rutile-type IrO<sub>2</sub> (-0.75% biaxial strain in the (001) plane) was studied in DFT-PBEsol, where its cell volume per atom equals 11 Å³ per atom. Measurements on unstrained IrO2 (P42/mnm) find a volume of 10.68 Å³/atom (diffraction).

Within DFT-r2SCAN, γ-Sn<sub>3</sub>N<sub>4</sub> (remark: doubtful) is found to have a hole effective mass (harmonic mean over directions) of 0.810 m_e.

Within DFT-PBE, Hg<sub>2</sub>NI [R3m, #160] (at 2 GPa) is found to have a cell volume per atom of 26 Å³ per atom.

Sn<sub>2</sub>GeSi<sub>3</sub>P<sub>8</sub> [Pm, #6] was studied in DFT-PBEsol, where its E<sub>f</sub> equals 0.0 eV/atom.

cubic perovskite PbSnO<sub>3</sub> [Pm-3m, #221] was studied in DFT-PBEsol, where its cell parameter a equals 4.079 angstrom, its volumetric mass density equals 9.151 g cm⁻³ and its mean nearest-neighbor separation equals 2.208 angstrom. As measured, PbSnO3 (phase not stated) has a density of 8.1 g/cm³.

Within DFT-r2SCAN, a sheet of Sc2Sb2SeS3Te2 (remark: doubtful) is found to have an electron affinity (EA) of 4.7 eV.

Within DFT-PBEsol, Mn<sub>2</sub>SiTeO<sub>7</sub> [Cm, #8] (-2.4% biaxial strain in the (001) plane, other dimensions held) is found to have a largest local magnetic moment (spin contribution) of 3.629 Bohr magnetons, an energy relative to the unstrained structure of 10.49 meV per atom and an average in-plane stress (tensile positive) of -5.922 GPa.

Co<sub>3</sub>Rh [P-6m2, #187] was studied in DFT-PBEsol (remark: doubtful), where its DOS near E<sub>F</sub> (about ±0.2 eV) equals 1.095 states/eV per atom and its spin polarisation of the electronic states near the Fermi level equals -24.75 %.

Within PW91, Ba2LaNbO6 [C2/m] (-1.2% biaxial strain in the (001) plane) is found to have an effective mass of electrons of 0.80 m_e.

CaBaC2O6 [R-3m, No. 166] was studied in WC (remark: doubtful: it includes the strain energy of another functional's geometry), where its E<sub>f</sub> equals -2.3 eV/atom.

B1 MgO was studied in SevenNet-l3i5 (machine-learned potential) (remark: doubtful: it includes the strain energy of another functional's geometry), where its E<sub>f</sub> equals -2.7 eV/atom. In the lab, it shows a formation enthalpy of -601.6 kJ/mol (298 K, microcrystal).

In2SbBr [P-6m2] (at 4 GPa) was studied in PBE+D3(BJ), where its computed VBM–CBM gap equals 0.0 eV.

TlBiS2 [R-3m] (+1.5% biaxial strain in the (0001) plane) was studied in GW (G₀W₀@PBEsol), where its computed VBM–CBM gap equals 0.8 eV. In experiments on unstrained TlBiS2 (R-3m), the band gap is 0.4 eV.

Within DFT-PBEsol, SnSiC2 [P63mc] is found to have a computed VBM–CBM gap of 1.6 eV.

Within PBE+D3, Ga<sub>2</sub>AlB<sub>3</sub>As<sub>6</sub> [P3m1, #156] is found to have a DOS near E<sub>F</sub> (about ±0.4 eV) of 0.400 states/eV per atom.

orthorhombic RuB<sub>2</sub> (-0.8% uniaxial strain along [100]) was studied in PET-MAD-S 1.6 (machine-learned potential), where its lowest Γ-point phonon frequency excluding acoustic modes (imaginary reported as negative) equals 135.1 cm^-1.